BLYP run on B2 AlRu (space group Pm-3m) finished: incompressibility = 176 GPa; vs measured: bulk modulus 208 GPa
r2SCAN+rVV10 run on rock-salt TaC finished: incompressibility = 344 GPa; vs measured: bulk modulus 283 GPa (rock salt, single crystal, from measured single-crystal elastic constants)
PBE run on ZnHgCd2Se4 (space group P3m1) finished: incompressibility = 46 GPa
SevenNet-0 (machine-learned potential) run on VFeNa2O4 (space group C2/m) finished: incompressibility = 102 GPa
PBE run on Pt2Ni (space group Fm-3m) finished: incompressibility = 181 GPa
PW91 run on zinc-blende SnGe finished: incompressibility = 44 GPa
PBEsol run on HfLaKO4 (space group P4/nmm) finished: incompressibility = 94 GPa
PET-OMAD-S (machine-learned potential) run on Al3PAsSb (space group P3m1) finished: incompressibility = 63 GPa
SevenNet-0 (machine-learned potential) run on CoY2BaO5 (space group Immm) finished: incompressibility = 114 GPa
MACE-MPA-0 (machine-learned potential) run on Zn4SSeTe2 (space group P3m1) finished: incompressibility = 48 GPa
PBE run on NbW (space group Pm-3m) finished: incompressibility = 233 GPa
PET-MAD-S 1.6 (machine-learned potential) run on VW2TiSi4 (space group Pmm2) (remark: doubtful: it relaxed to a cell whose proportions differ from the given one's by over 8%) finished: incompressibility = 164 GPa
PBE+D3(BJ) run on In2Ga2SSe3 (space group P3m1) finished: incompressibility = 29 GPa
MACE-MPA-0+D3(BJ) (machine-learned potential) run on InAlP2 (space group P-4m2), on the lattice of GaAlP2 finished: incompressibility = 125 GPa
PBEsol run on CoAs (space group Pnma) finished: incompressibility = 180 GPa; vs measured: bulk modulus 123 GPa (MnP-type orthorhombic, high-pressure diffraction)
SevenNet-0 (machine-learned potential) run on MgCd3Se2Te2 (space group P3m1) finished: incompressibility = 38 GPa